Calculations on Ag<sub>3</sub>RbSe<sub>2</sub> [P-3m1, trigonal] with HSE06 yield a calculated energy gap of 2.57 eV.
Calculations on SnCaSe<sub>2</sub> [P4/mmm, tetragonal] with LDA yield a lowest ω<sub>opt</sub>(Γ) (< 0 if imaginary) of 55.37 cm^-1.
With r²SCAN, we obtain for Cu<sub>3</sub>Sr<sub>2</sub>O<sub>5</sub> [Cmmm, orthorhombic] a density of electronic states g(E) within roughly 0.2 eV on either side of the Fermi level of 0.310 states/eV per atom.
With HSE06, we obtain for Zn<sub>4</sub>AuTi [P6/mmm, hexagonal] (at the lattice parameters of ZrAuZn<sub>4</sub>) a calculated energy gap of 0.00 eV.
Calculations on LaAgTe<sub>2</sub> [R-3m, rhombohedral] with rev-vdW-DF2 yield an E<sub>f</sub> of -0.92 eV atom⁻¹.
With PBEsol, we obtain for MoAs [P-6m2, hexagonal] (-2% uniaxial strain parallel to [0001]) a ρ<sub>0λ</sub> within the basal plane of 13.37 10⁻¹⁶ Ω m², a ρλ figure of merit for c-axis transport of 9.934 10⁻¹⁶ Ω m², a strain energy E<sub>s</sub> of 6.076 meV atom⁻¹ and an applied uniaxial stress (σ > 0 for tension) of -6.274 GPa.
Calculations on SiO2 [C2] (+1.5% uniaxial strain along [100]) with PBEsol yield a static k value of 3.5. Measurements on unstrained SiO2 (amorphous) find a static permittivity of 3.9 (298 K).
With r2SCAN+rVV10, we obtain for Mo<sub>3</sub>S<sub>5</sub>Se [Cm, monoclinic] a ⟨d⟩ from the Mo site to its 6 NNs of 2.452 angstrom.
Calculations on GaPtLaAl<sub>2</sub> [I4mm, tetragonal] with HSE06 yield a density of electronic states g(E) within roughly 0.2 eV on either side of the Fermi level of 0.397 states/eV per atom.
With PET-OMat-S (machine-learned potential), we obtain for Zr<sub>4</sub>Lu [I4/m, tetragonal] (remark: without LO-TO splitting) a maximum zone-center phonon frequency (no LO-TO splitting) of 144 cm^-1.
With PBEsol, we obtain for Ru2GeAl [P4/mmm] (on the lattice of Ru2GeSn) a density of electronic states g(E) within roughly 0.2 eV on either side of the Fermi level of 0.619 states/eV per atom, a mean Fermi velocity ⟨v<sub>F</sub>⟩ of 4.147 10⁵ m/s, a Drude plasma energy ħω_p averaged over directions of 6.103 eV, an ab-plane unscreened plasma frequency of 6.241 eV, a free-carrier plasma energy in the c direction of 5.818 eV and an orientationally averaged ρλ figure of merit of 8.849 10⁻¹⁶ Ω m².
Calculations on Hf4InC2Se [P-6m2] with PBEsol yield a density of electronic states g(E) within roughly 0.2 eV on either side of the Fermi level of 0.181 states/eV per atom, a G<sub>VRH</sub> of 112.0 GPa, a Young's modulus (Voigt–Reuss–Hill average) of 270.4 GPa, a stiffness matrix element C11 of 307.0 GPa, a stiffness matrix element C12 of 72.64 GPa and a stiffness matrix element C13 of 83.87 GPa.
With SevenNet-l3i5 (machine-learned potential), we obtain for Sc3HfGa2C2 [P3m1] an E<sub>f</sub> of -0.65 eV atom⁻¹.
Calculations on CaO<sub>2</sub> [Cmcm, orthorhombic] (-1.5% biaxial strain parallel to (001)) with PBEsol yield a lowest ω<sub>opt</sub>(Γ) (< 0 if imaginary) of -37.91 cm^-1.
With r2SCAN+D3(BJ)-ATM, we obtain for Ga<sub>2</sub>ZnCuLa [I-4m2, tetragonal] a density of electronic states g(E) within roughly 0.2 eV on either side of the Fermi level of 0.369 states/eV per atom.
Calculations on CoPtSi [P4/nmm, tetragonal] with r²SCAN yield a calculated energy gap of 0.00 eV.
Calculations on HgAu<sub>2</sub>SiS<sub>3</sub>Te [Cm, monoclinic] (+2.25% biaxial (001) strain at constant perpendicular cell length) with r²SCAN yield an average distance from each atom to its closest neighbor of 2.314 angstrom, a min. Te–1NN distance of 2.557 angstrom and a largest Te–ligand distance in the first coordination shell of 3.080 angstrom.
Calculations on IrRbS<sub>2</sub> [R3m, rhombohedral] with r²SCAN yield a density of 6.684 g/cm3, an average distance from each atom to its closest neighbor of 2.613 angstrom, a lattice constant a of 3.715 angstrom, a lattice parameter c of 21.32 angstrom and a ⟨d⟩ from the Rb site to its 16 NNs of 3.604 angstrom.
Calculations on Sn<sub>6</sub>Si<sub>5</sub>Ge [Cm, monoclinic] with HSE06 yield a longitudinal wave velocity of the polycrystalline aggregate of 5.049 km s⁻¹, an isotropic aggregate V<sub>S</sub> of 2.999 km s⁻¹ and a Debye characteristic temperature from elastic data of 328.9 K.
With LDA, we obtain for ordered Ge<sub>0.25</sub>Si<sub>0.75</sub>O<sub>2</sub> [C2/m, monoclinic] a calculated energy gap of 3.98 eV.
With r²SCAN, we obtain for AlHf<sub>2</sub>Si<sub>2</sub> [Immm, orthorhombic] a lattice constant a of 3.842 angstrom, a length of lattice vector b of 5.567 angstrom, a lattice parameter c of 7.755 angstrom, a density of 8.812 g/cm3 and an average distance from each atom to its closest neighbor of 2.554 angstrom.
Calculations on ordered GaP<sub>0.2</sub>As<sub>0.2</sub>Sb<sub>0.6</sub> [R3m, rhombohedral] (+1.6% biaxial strain parallel to (10-10)) with PET-OMAD-S (machine-learned potential) yield a V/N of 26.1 Å^3/atom.
Calculations on Sc<sub>4</sub>Ca<sub>3</sub>O<sub>9</sub> [R-3, rhombohedral] with HSE06 yield an E<sub>f</sub> of -3.38 eV atom⁻¹.
With MACE-MPA-0 (machine-learned potential), we obtain for NbCoO<sub>3</sub> [R-3, rhombohedral] a V/N of 11.6 Å^3/atom.
Calculations on TaAs<sub>2</sub> [P6<sub>2</sub>22, hexagonal] with r²SCAN yield a calculated energy gap of 0.00 eV.
Calculations on ZrTi2Ni3Si3 [P3m1] with PBEsol (remark: doubtful) yield a static k value of 27.0.
With r²SCAN, we obtain for AgYSr<sub>2</sub>Se<sub>4</sub> [P2/m, monoclinic] a lattice constant a of 7.332 angstrom, a length of lattice vector b of 4.276 angstrom, a lattice parameter c of 7.411 angstrom, a density of 5.224 g/cm3, an average distance from each atom to its closest neighbor of 2.947 angstrom and a β angle of the conventional unit cell of 109.8 deg.
Calculations on Rh2In2Sn [P-3m1] (-3% biaxial strain in the (0001) plane) with r²SCAN yield a lowest ω<sub>opt</sub>(Γ) (< 0 if imaginary) of 125.1 cm^-1.
With PBEsol, we obtain for YInO2S [P4mm] a G<sub>VRH</sub> of 37.99 GPa, a Young's modulus (Voigt–Reuss–Hill average) of 100.7 GPa, a stiffness matrix element C11 of 167.2 GPa, a stiffness matrix element C12 of 76.69 GPa and a stiffness matrix element C13 of 53.27 GPa.
Calculations on V<sub>2</sub>CO [R3m, rhombohedral] with LDA yield a density of electronic states g(E) within roughly 0.2 eV on either side of the Fermi level of 0.718 states/eV per atom and a mean Fermi velocity ⟨v<sub>F</sub>⟩ of 3.075 10⁵ m/s.
With r²SCAN, we obtain for Hf4AuGeN2 [P-6m2] a calculated energy gap of 0.00 eV.
With HSE06+D3, we obtain for NaH<sub>2</sub>N [P-42<sub>1</sub>m, tetragonal] (-0.5% biaxial strain parallel to (001)) (remark: without LO-TO splitting) a maximum zone-center phonon frequency (no LO-TO splitting) of 3443 cm^-1. Experimentally, unstrained NaH2N (Fddd) has a highest zone-centre phonon of 3261 cm⁻¹ (powder, 295 K, Raman spectroscopy).